{"formula": "YPt2Al", "sg": "No. 166", "xc": "DFT-PBEsol", "C13 [GPa]": 85.00, "C33 [GPa]": 123.1, "C44 [GPa]": 41.25, "directionally averaged bare plasma frequency [eV]": 5.987, "basal-plane Drude plasma energy ħω_p [eV]": 6.588, "ħω_p,c [eV]": 4.552}
{"formula": "HfNbRuN3", "sg": "No. 149", "xc": "HISS", "mean density of states in a window of roughly ±0.4 eV centred on EF [states/eV per atom]": 0.369}
{"formula": "Al5P3Sb2", "sg": "No. 160", "case": "(10-10) biaxial strain, ε = -4.5%", "xc": "DFT-r2SCAN", "E_strain [meV per atom]": 47.33, "⟨σ∥⟩ (tension positive) [GPa]": -7.139}
{"formula": "In3Ga3As2Sb4", "sg": "No. 156", "xc": "r²SCANh+SOC", "volume per atom [Å³ per atom]": 29.6}
{"formula": "Cu2ZnSnSe4", "sg": "No. 121", "case": "(110) biaxial strain, ε = -1%", "xc": "DFT-r2SCAN", "min. optical phonon freq. at Γ (imag. as negative) [cm^-1]": 57.70}
{"formula": "Mo2S3Se", "sg": "P3m1", "xc": "revM11", "calculated band gap [eV]": 5.24, "measured": "Mo2S3Se (alloy, P63/mmc): optical gap 1.79 eV (1 layer, photoluminescence)"}
{"formula": "YScIn2N4", "sg": "No. 123", "xc": "rVV10", "calculated band gap [eV]": 0.00}
{"formula": "PbS", "sg": "No. 11", "case": "at a pressure of 1.5 GPa", "xc": "DD-RSH-CAM", "calculated band gap [eV]": 1.15, "measured": "PbS (Fm-3m) at ambient pressure: band gap 0.4 eV (bulk)"}
{"formula": "Pt2Cu3", "sg": "No. 166", "case": "(0001) biaxial strain, ε = +1.2%", "xc": "DFT-PBEsol", "volume per atom [Å³ per atom]": 13.2}
{"formula": "Ge4SSeTe2", "sg": "No. 160", "case": "(0001) biaxial strain, ε = -1.5%", "xc": "rev-vdW-DF2", "volume per atom [Å³ per atom]": 25.2}
{"formula": "Mn3NiN", "sg": "No. 115", "xc": "MACE-MPA-0 (machine-learned potential)", "remark": "doubtful", "Debye temperature (elastic) [K]": 541.1}
{"formula": "Cd3HgZn3S7", "sg": "No. 160", "xc": "DFT (LDA)", "calculated band gap [eV]": 0.53}
{"formula": "α-Al", "case": "under uniaxial strain of -3.6% in the [111] direction", "xc": "DFT-r2SCAN", "remark": "doubtful: the k-mesh, or the interpolation on it, may be too coarse", "volume per atom [Å³ per atom]": 15.6, "measured": "unstrained Al (Fm-3m): volume 16.41 Å³/atom (diffraction)"}
{"formula": "CsKPdI4", "sg": "No. 47", "xc": "DFT-HSE06", "volume per atom [Å³ per atom]": 48.4}
{"formula": "BaLuPd2P2", "sg": "No. 164", "case": "in the BaLaPd2P2 lattice", "xc": "DFT-PBEsol", "phonon-limited in-plane resistivity ρab at room temperature [uOhm cm]": 16.60, "300 K lattice-scattering resistivity along c [uOhm cm]": 1583, "λep": 0.306, "electron mean free path λ (300 K) [nm]": 11.15}
{"formula": "Mg2AgGaTe4", "sg": "No. 121", "case": "under uniaxial strain of +1.5% in the [001] direction", "xc": "r²SCAN+SOC", "volume per atom [Å³ per atom]": 32.4}